First-principles data

TiGe$_3$ (I4/mmm), in the TiGa$_3$ lattice / rev-vdW-DF2 / density of states within about 0.2 eV of the Fermi level 0.583 states/eV per atom / mean Fermi velocity 4.505 10⁵ m/s
ordered In$_{0.5}$Al$_{0.5}$ (Fd$\bar{3}$m) / PET-OMat-S (machine-learned potential) (remark: without LO-TO splitting) / top optical phonon 133 cm⁻¹
W5Nb3 (R32) / r2SCAN / calculated band gap 0.00 eV
TiMoC (I4$_1$md) / PBE / volume 13.0 Å³ per atom
MgGeN2 (P3m1) / PBEsol / lattice constant a 3.209 Å / lattice constant c 5.369 Å / density 4.333 g/cm³ / mean distance to the nearest neighbour 1.875 Å / shortest distance from Mg to its first shell of neighbours 1.987 Å / longest distance from Mg to its first shell of neighbours 2.148 Å [experiment: MgGeN2 (Pna21): density = 4.41 g/cm³ (X-ray density, X-ray powder diffraction)]
K$_2$PdBr$_4$ (potassium tetrabromopalladate(II)) (P4/mmm), +3% [001] uniaxial strain / PBEsol0 / calculated band gap 3.20 eV [experiment: unstrained K2PdBr4 (P4/mmm): optical gap = 1.82 eV (single crystal, 8 K, optical absorption)]
GaBNAs (P$\bar{6}$m2) / r2SCAN+rVV10 / calculated band gap 0.28 eV
RuIr (P-6m2) / PET-OMAD-S (machine-learned potential) / elastic constant C44 164.0 GPa / Poisson's ratio (Hill average) 0.266 / longitudinal speed of sound in a polycrystal 5.865 km/s / transverse speed of sound in a polycrystal 3.313 km/s / elastic Debye temperature 458.9 K